vacancy-ordered double perovskite PtK<sub>2</sub>Br<sub>6</sub> by LDA => computed bandgap 0.95 eV
ordered CdS<sub>0.25</sub>Se<sub>0.25</sub>Te<sub>0.5</sub> in Pmm2, #25 by HSE03 => computed bandgap 1.20 eV
GaLiO<sub>2</sub> in P4<sub>1</sub>2<sub>1</sub>2, #92 by PBE => computed bandgap 3.19 eV; vs experimental value: GaLiO2 (Pna21): optical gap = 5.6 eV (at an unstated temperature, on a sample made by ion exchange)
TiZrHfSiO<sub>8</sub> in I-4m2, #119 by PBE => computed bandgap 3.66 eV
half-Heusler CoTiSb by HSE06 => computed bandgap 1.37 eV
BeCdSeTe in P3m1, #156, (11-20) surface, 6.2 Å film by PBE => computed bandgap 1.95 eV
MoN in P6<sub>3</sub>/mmc, #194, (10-10) surface, 5.0 Å film by r2SCAN => computed bandgap 0.00 eV; vs experimental value: bulk MoN (P63mc): band gap = 0 eV (a metal, no gap)
ordered Hf<sub>0.75</sub>Zr<sub>0.25</sub>Se<sub>2</sub> in C2/m, #12, freestanding sheet, 2 layers by PBE0@PBE => computed bandgap 1.95 eV